[GAM] PdNi2Sn4 in R-3m, (10-11) surface, 10.6 Å film: workfunction = 4.24 eV
[DFT-HSE06] ordered Sr0.5Ca1.5Zn in P4mm, no. 99, (110) face, 7.9 Å thick film: workfunction = 2.86 eV
[DFT (LDA)] ScAl2 in P6/mmm, no. 191, (11-20) face, 8.9 Å thick film: workfunction = 4.04 eV
[DFT-r2SCAN] niobium disulfide, bismuth-for-niobium substitution (Bi_Nb) in a sheet, 1 out of 12: workfunction = 5.55 eV
[DFT-HSE06] Mg2LaZn2 in I4/mmm, no. 139, (100) face, 4.3 Å thick film: workfunction = 3.34 eV
[HSEsol+SOC] HfGeTe, slab model of the (100) surface, with a thickness of about 10 Å: workfunction = 4.53 eV
[optB88-vdW] SrMg4Ga2 in Cmmm, no. 65, (100) face, 11.3 Å thick film: workfunction = 3.88 eV
[DFT-PBEsol] KNa2P, (110) film, about 8 Å thick (on the ordered crystal's own axes), with Ag for the outermost Na: workfunction = 3.36 eV
[DFT (LDA)] WMoC in P-3m1, no. 164, (10-10) face, 5.3 Å thick film: workfunction = 3.62 eV
[DFT-r2SCAN] NiSi, (001) film, about 8 Å thick, with Pt for the outermost Ni: workfunction = 4.79 eV
[DFT-PBEsol] Zr3SiN in Cmcm, no. 63, (100) face, 3.4 Å thick film: workfunction = 3.19 eV
[DFT-PBEsol] TaCoNiAl in F-43m, no. 216, (110) face, 8.3 Å thick film: workfunction = 4.53 eV
[DFT (LDA)] palladium in Fm-3m, no. 225, (111) face, 4.5 Å thick film: workfunction = 5.65 eV [experiment: work function = 5.55 eV ((111) face)]
[HISS] NiCuIn4, slab model of the (101) surface, roughly 7 Å in thickness, a {111} face of the cubic parent, outermost indium substituted with aluminum: workfunction = 3.93 eV
[HISS] LaScPd2Ga2, slab model of the (10-10) surface, ≈12 Å thick, Ga → In substitution at the outermost Ga sites: workfunction = 4.45 eV
[HISS] Yb5Si3 in P63/mcm, no. 193, (10-11) face, 11.9 Å thick film: workfunction = 2.64 eV
[BEEF-vdW] Ti4Rh5Al in P4/mmm, no. 123, (110) face, 8.2 Å thick film: workfunction = 4.41 eV
[DFT-PBEsol] NpCu2Ge2 in I4/mmm, no. 139, (100) face, 6.0 Å thick film: workfunction = 4.10 eV
[HISS+SOC] AuBi, (110) film, about 10 Å thick, with Pd for the outermost Au: workfunction = 4.23 eV
[r2SCAN+D3(BJ)-ATM] MgSc5Se6 in C2/m, (010) surface, 11.5 Å film: workfunction = 3.04 eV
[DFT-r2SCAN] DyAl3 in Pm-3m, no. 221, (111) face, 7.3 Å thick film: workfunction = 3.67 eV
[GAM] Mg4CuIn in C2/c, (010) surface, 12.4 Å film: workfunction = 3.63 eV
[BEEF-vdW] YZn3 in Pnma, (001) surface, 14.9 Å film: workfunction = 3.44 eV
[DFT-HSE06] Pd4BiAs3 in Imm2, no. 44, (100) face, 9.7 Å thick film: workfunction = 4.74 eV
[DFT-HSE06] PdTeI2, sulfur-for-iodine substitution (S_I) (2-fold site) in a sheet, doped with 25% sulfur (remark: doubtful): workfunction = 6.61 eV
[DFT-HSE06] HfZrTi2Se8, bromine-for-selenium substitution (Br_Se) (next to 2 Ti and 1 Zr) in a sheet, 1 out of 32 (remark: doubtful: a missing or small moment may come from starting with too little spin, or none): workfunction = 5.06 eV
[DFT-PBEsol] AuSn2Sb in R-3m, no. 166, (10-10) face, 6.1 Å thick film: workfunction = 4.27 eV
[DFT-r2SCAN] CaNiSi2 in P63/mmc, no. 194, (11-20) face, 9.6 Å thick film: workfunction = 3.97 eV
[DFT-PBEsol] BaSrRu2O6 in I-42m, no. 121, (100) face, 8.3 Å thick film (remark: doubtful): workfunction = 4.41 eV
[DFT-r2SCAN] Co7Cu in Imm2, (100) surface, 3.7 Å film: workfunction = 4.36 eV
[DFT-r2SCAN] Y2SnC in P63/mmc, no. 194, (11-20) face, 5.4 Å thick film: workfunction = 2.75 eV
[DFT-PBEsol] ZrBi in P4/nmm, no. 129, (001) face, 12.6 Å thick film: workfunction = 4.49 eV